When Zr₄Fe₇Ge₆ [Im3̄m, No. 229] is calculated with MACE-MPA-0 (machine-learned potential) (remark: without LO-TO splitting), the highest phonon wavenumber at q = 0 (without LO–TO splitting) is 268 cm^-1.
We ran r²SCAN on BaO₆Br₂ [C2/c, No. 15] (remark: doubtful: two programs disagree under PBEsol) and found that its electron effective mass m* is 1.50 m₀.
We ran HSEsol on CoPt₃Fe₄ [C2/m, No. 12] and found that its calculated band gap Eg is 0.00 eV.
We ran r2SCAN+D3(BJ) on BiSbS₄ [P1, No. 1] and found that its mean atomic volume is 23.8 A^3/atom.
We ran MACE-MPA-0 (machine-learned potential) on Zr₆AlSnC₂ [Fm3̄m, No. 225] (remark: without LO-TO splitting) and found that its highest phonon wavenumber at q = 0 (without LO–TO splitting) is 410 cm^-1.
We ran PBEsol+SOC on UNiP₂ [P4/nmm, No. 129] (+1.5% (001) biaxial strain, out-of-plane dimension fixed) and found that its density of states N(E) averaged over approximately EF ± 0.2 eV is 1.364 states/eV per atom, its highest spin magnetic moment among all atomic sites is 0.946 Bohr magnetons and its largest orbital moment magnitude on any atom is 1.300 Bohr magnetons.
We ran HSE on NbV₂CrN₄ [Cmmm, No. 65] (remark: doubtful) and found that its density of states N(E) averaged over approximately EF ± 0.2 eV is 0.184 states/eV per atom, its degree of spin polarisation around EF is -34.90 % and its highest spin magnetic moment among all atomic sites is 2.580 Bohr magnetons.
When Sc₂S₂Se [R3̄m, No. 166] is calculated with r2SCAN+D3(BJ) (remark: without LO-TO splitting), the highest phonon wavenumber at q = 0 (without LO–TO splitting) is 358 cm^-1.
When K₂NaLiPbO₄ [Cm, No. 8] is calculated with HLE16 (remark: doubtful), the harmonic mean of the directional hole effective masses is 5.403 m₀.
We ran DFT-LDA on Nb₈Al [I4/mmm, No. 139] (in the unit cell of Nb₈In) and found that its calculated band gap Eg is 0.00 eV.
We ran r2SCAN+SOC on SrAgAl [P-62m] and found that its mean atomic volume is 24.9 A^3/atom.
When SrAuSi₂ [Cmcm, No. 63] is calculated with SevenNet-0 (machine-learned potential), the mean atomic volume is 21.5 A^3/atom.
When C₂H₁₂B₂N₂ [P2₁/c, No. 14] (under 4 GPa pressure) is calculated with DFT-LDA, the mean atomic volume is 5.7 A^3/atom. Measurements on C2H12B2N2 (P21/c) at ambient pressure find a volume of 7.55 Å³/atom (100 K, diffraction).
When Pd₂PtHg₂O₈ [C2/m, No. 12] is calculated with WC, the mean atomic volume is 13.0 A^3/atom.
When Fe₄NiGa₅ [P4/mmm, No. 123] is calculated with LDA (VWN), the magnetization M is 0.20 μB/atom.
We ran SevenNet-0 (machine-learned potential) on PbCu₃O₄ [Pc, No. 7] (remark: doubtful: it relaxed to a cell whose proportions differ from the given one's by over 8%) and found that its mean atomic volume is 13.4 A^3/atom.
When Pd₅Hf [Cmmm, No. 65] is calculated with r²SCAN, the ΔHf is -0.66 eV atom⁻¹.
When Gd₂CN₂O₂ [P3̄m1, No. 164] (under biaxial strain of +0.75% in the (0001) plane) is calculated with HSE, the electron effective mass m* is 0.72 m₀.
When AlHfTaO₆ [P4₂nm, No. 102] is calculated with MACE-MPA-0 (machine-learned potential), the B0 is 202 GPa.
When chalcopyrite CdSnAs₂ (under biaxial strain of +3% in the (001) plane) is calculated with PET-OMat-S (machine-learned potential), the mean atomic volume is 30.4 A^3/atom.
When CoB [I4₁/amd, No. 141] is calculated with HSE, the calculated band gap Eg is 0.00 eV. Measurements on CoB (Pnma) find a band gap of 0 eV (a metal, no gap).
When Pb3Cd2Se5 [R-3m] (+1% uniaxial strain along [11-20]) is calculated with BLYP, the calculated direct band gap is 0.693 eV.
When GdCoGe₃ [I4mm, No. 107] (in the unit cell of LaCoGe₃) is calculated with GGA-PBEsol, the mean nearest-neighbor separation is 2.455 Å and the average nearest-neighbor distance at the 17-coordinate Gd site is 3.268 Å.
When LiBiSi₂O₆ [R3, No. 146] is calculated with r²SCAN, the calculated band gap Eg is 4.13 eV.
When WRuCo [P6₃/mmc, No. 194] is calculated with r²SCAN, the D_calc is 14.52 g/cm3, the mean nearest-neighbor separation is 2.475 Å, the unit-cell parameter a is 4.170 Å, the lattice parameter c is 5.223 Å and the average nearest-neighbor distance at the 11-coordinate W site is 2.625 Å.
We ran HSEsol on WAl3 [I4/mmm] and found that its density of states N(E) averaged over approximately EF ± 0.2 eV is 0.498 states/eV per atom and its mean magnitude of the group velocity on the Fermi surface is 5.760 10⁵ m/s.
When NiAgCu₂Al₆ [P3m1, No. 156] is calculated with HSE, the mean atomic volume is 15.1 A^3/atom.
When ordered AlGaS₂.₅Se₀.₅ [C2, No. 5] is calculated with r²SCAN, the transverse sound velocity vt of the polycrystalline aggregate is 3.306 km s⁻¹ and the Debye temperature ΘD from the average sound velocity is 418.1 K.
When NiIn₅ [I4/mcm, No. 140] (under biaxial strain of -1.5% in the (001) plane) is calculated with r²SCAN, the mean atomic volume is 22.0 A^3/atom.
We ran r²SCAN on Bi₂O₂Te [I4/mmm, No. 139] and found that its mean atomic volume is 20.3 A^3/atom.
When Sc2VAsO8 [Amm2] is calculated with GW (G0W0@PBEsol), the strong-absorption onset (α = 10 μm⁻¹) is 6.158 eV, the reflectivity at 589 nm is 9.406 %, the optical constant n at 589 nm is 1.885, the 589 nm extinction coefficient is 0.000, the optical constant n at 193 nm is 2.614 and the 193 nm extinction coefficient is 0.382.
We ran HSE on LuNiO₃ [Pnma, No. 62] (applied [010]–[100] shear of +6.75%) and found that its calculated band gap Eg is 0.00 eV.